orthorhombic CaCl2 (Pnnm) / DFT-PBE (remark: doubtful: the cell may not be fully relaxed) / calculated minimum direct band gap: 5.404 eV; vs expt.: band gap 10.5 eV (single crystal, XPS and quantum yield)
Bi<sub>2</sub>InSbS<sub>6</sub>, isolated sheet / PBE0@PBE / calculated minimum direct band gap: 2.438 eV
InPS<sub>4</sub> (I-4, No. 82), biaxial ε<sub>∥</sub> = -0.75%, (100) plane / DFT (LDA) / calculated minimum direct band gap: 2.285 eV; vs expt.: unstrained InPS4 (I-4): band gap 3.44 eV
Ba<sub>2</sub>TiSnO<sub>6</sub> (Fm-3m, No. 225) / DFT-PBEsol / calculated minimum direct band gap: 2.707 eV
LiBeP (P4/nmm, No. 129) / HSE06@PBE / calculated minimum direct band gap: 2.283 eV
Bi<sub>3</sub>SbSe<sub>6</sub>, isolated sheet / DFT-PBE / calculated minimum direct band gap: 1.096 eV
Ga<sub>5</sub>P<sub>2</sub>As<sub>2</sub>Sb (Cm, No. 8), biaxial ε<sub>∥</sub> = -1.5%, (001) plane / PBEsol+D3(BJ) / calculated minimum direct band gap: 0.597 eV
GaB<sub>2</sub>As<sub>3</sub> (P3m1, No. 156) / PBE0 / calculated minimum direct band gap: 2.002 eV
ordered In<sub>0.5</sub>Al<sub>0.5</sub>Sb (P3m1, No. 156), strained +3.6% in shear between [11-20] and [0001] / r²SCAN+rVV10 / calculated minimum direct band gap: 0.867 eV
CdZnW<sub>2</sub>O<sub>8</sub> (P2, No. 3), uniaxial ε_[010] = +3%, ε<sub>⊥</sub> = 0 / HSE06@PBE / calculated minimum direct band gap: 4.772 eV
GeBiSbTe4, sheet, +2% uniaxial strain in its plane, at right angles to a shortest lattice vector / DFT (LDA) / calculated minimum direct band gap: 0.886 eV
Cd<sub>6</sub>SSe<sub>5</sub> (P3m1, No. 156) / HSE06@PBE / calculated minimum direct band gap: 1.470 eV
GaSe, isolated sheet / PBE+SOC / calculated minimum direct band gap: 1.877 eV
rhombohedral WS<sub>2</sub>, -0.8% axial strain in the [11-20] direction / optB88-vdW / calculated minimum direct band gap: 1.847 eV; vs expt.: unstrained WS2 (3R, R3m): smallest direct gap 2.06 eV (77 K, A exciton transition energy, exciton binding not added)
ordered Ge<sub>0.5</sub>Si<sub>0.5</sub>O<sub>2</sub> (P2<sub>1</sub>, No. 4), biaxial ε<sub>∥</sub> = -3.6%, (100) plane / DFT-HSE06 / calculated minimum direct band gap: 5.778 eV
Ga<sub>2</sub>O<sub>3</sub> (Pna2<sub>1</sub>, No. 33), at the lattice parameters of Al<sub>2</sub>O<sub>3</sub> / DFT-r2SCAN / calculated minimum direct band gap: 4.274 eV; vs expt.: unstrained Ga2O3 (ε (κ), Pna21): smallest direct gap 4.9 eV
Cd3Ga2SnO8 (Cm), -1.2% biaxial strain in the (001) plane / DFT (LDA) / calculated minimum direct band gap: 0.565 eV
tetragonal perovskite PbTiO<sub>3</sub> / GW (G0W0@PBE) / calculated minimum direct band gap: 3.800 eV
TiSiO<sub>4</sub> (Cmmm, No. 65) / r²SCAN+rVV10 / calculated minimum direct band gap: 1.493 eV
SnPtS<sub>4</sub> (P2/m, No. 10), +2% (100) biaxial strain, out-of-plane dimension fixed / GW (G0W0@PBE) / calculated minimum direct band gap: 1.800 eV
LaYAl<sub>2</sub>O<sub>6</sub> (R32, No. 155), +1.5% (10-10) biaxial strain, out-of-plane dimension fixed / PBE0@PBE (remark: doubtful: the cells may differ in a second way, such as a distortion that only some of them made, so their differences needn't come from the stated change) / calculated minimum direct band gap: 6.947 eV
SnSSe, isolated sheet / PBE0@PBE / calculated minimum direct band gap: 1.925 eV
SrHCl (P4/nmm) / GW (G0W0@LDA) / calculated minimum direct band gap: 6.054 eV
TlGaSSe, isolated sheet / DFT-HSE06 / calculated minimum direct band gap: 1.927 eV